DFT results

SrGaAlS4 (P4/nbm), (101) surface, 9.2 Å film | LAK | E_vac − E_VBM 6.34 eV
tetragonal Sc₄CBi₂ (I4/mmm) | HISS+SOC | computed VBM–CBM gap 0.00 eV
tungstenite (WS₂) (P6₃/mmc), two-dimensional structure, layer number N = 1 | HSE06@PBE | computed direct band gap 2.351 eV [observed: WS2 (P63/mmc): smallest direct gap 1.97 eV (roughly, as the A exciton's energy, at an unstated temperature, by spectroscopic ellipsometry, on exfoliated multilayer flakes)]
CaPd2Au10 (P-1), neutral Pd interstitial, 26-atom cell, from the pure elements | HSE06 (remark: doubtful: it includes the strain energy of another functional's geometry) | E_f 0.75 eV
tetragonal Hf₂ZrTiPd₄Ge₈ (I4mm) | SevenNet-0 (machine-learned potential) | bulk modulus B_0 126 GPa
zircon ScVO₄, Na at the vanadium position, 1 out of 8 | MS-B86bl | total magnetization of the cell 4 μB | maximum atom-resolved spin moment 0.636 μB
orthorhombic MgTeMoO₆ (P2₁2₁2) | r2SCAN+rVV10 | lattice parameter a 5.020 Å | unit cell dimension b 5.255 Å | c 8.816 Å | mass per unit volume 4.911 g/cc | mean nearest-neighbour (NN) spacing 1.842 Å | average interlayer distance d 8.816 Å [observed: a = 5.038, b = 5.269, c = 8.899 Å (296 K, diffraction, on the paper's own axes)]
tetragonal TiTaCu (P4/nmm) | vdW-DF2 | mean density of states in a window of roughly ±0.4 eV centred on E_F 0.929 states/eV per atom
monoclinic Ba₂TeSeS₂ (Pm) | MACE-MPA-0+D3(BJ) (machine-learned potential) | average volume per atom 30.9 Å^3/atom
Hf2Co2Zn (Immm) | r2SCAN | lattice parameter a 4.008 Å | unit cell dimension b 5.168 Å | mass per unit volume 11.84 g/cc | mean nearest-neighbour (NN) spacing 2.443 Å | average distance between Hf and its 15 nearest neighbours 2.961 Å
hexagonal Y₅Sb₃ (P6₃/mcm), neutral Y monovacancy (8-fold site), 32-atom host supercell | PBEsol | mean density of states in a window of roughly ±0.4 eV centred on E_F 0.752 states/eV per atom
hexagonal La₃CSb (P6₃/mmc), (101̄0) surface plane, 12.1 Å slab | HSE06 (remark: doubtful: it includes the strain energy of another functional's geometry) | surface energy σ 0.55 J m⁻²
rhombohedral MnC₂O₆ (R3̄), two-dimensional structure, layer number N = 1 | MS-B86bl | computed VBM–CBM gap 2.16 eV
Ta₂AlC MAX phase (P6₃/mmc), Mg at the Al position, 1 out of 8 | HSE12s | mean density of states in a window of roughly ±0.4 eV centred on E_F 0.262 states/eV per atom
trigonal CdNb₂O₆ (P3̄1m) | PBEsol | average volume per atom 12.6 Å^3/atom
monoclinic Zr₈CN₂ (C2/m), (001) surface plane, 9.7 Å slab | vdW-DF2 | mean density of states in a window of roughly ±0.2 eV centred on E_F 1.106 states/eV per atom
trigonal Zr₆CN₂ (P3̄1m), (101̄0) surface plane, 9.8 Å slab | r2SCAN+SOC | mean density of states in a window of roughly ±0.2 eV centred on E_F 0.893 states/eV per atom
rhombohedral Fe₃Ni₅ (R3m), (112̄0) surface plane, 3.7 Å slab | PET-OMat-S (machine-learned potential) | surface energy σ 2.33 J m⁻²
orthorhombic Rh₈Ni₆SnGe (Cmmm) | r2SCAN | mean density of states in a window of roughly ±0.4 eV centred on E_F 1.046 states/eV per atom | spin polarisation in the vicinity of the Fermi level -32.21 % | maximum atom-resolved spin moment 1.019 μB
monoclinic In₂GaP₃ (Cm) | r2SCAN | formation enthalpy -0.39 eV atom⁻¹
orthorhombic FeB (Cmcm), (100) surface plane, 8.5 Å slab | MS-B86bl | computed VBM–CBM gap 0.00 eV [observed: bulk FeB (Pnma): band gap 0 eV (a metal, no gap)]
rhombohedral Ga₃B₂P₃Sb₂ (R3m), (112̄0) surface plane, 7.5 Å slab | HSE06 | computed direct band gap 1.519 eV
rhombohedral MgCd₅Se₆ (R3), As at the Se position (site 2 of 4), 1 out of 12 | PBEsol | substitutional energy 2.05 eV
orthorhombic Ta₂O₅ (Pmmn), vanadium at the Ta position, dopant: V, 6.25% | HSE06 | lattice parameter a 3.820 Å | unit cell dimension b 12.92 Å | c 3.875 Å | average distance from the dopant site to its 6 nearest neighbors 1.917 Å | volumetric strain based on volume per atom -0.777 %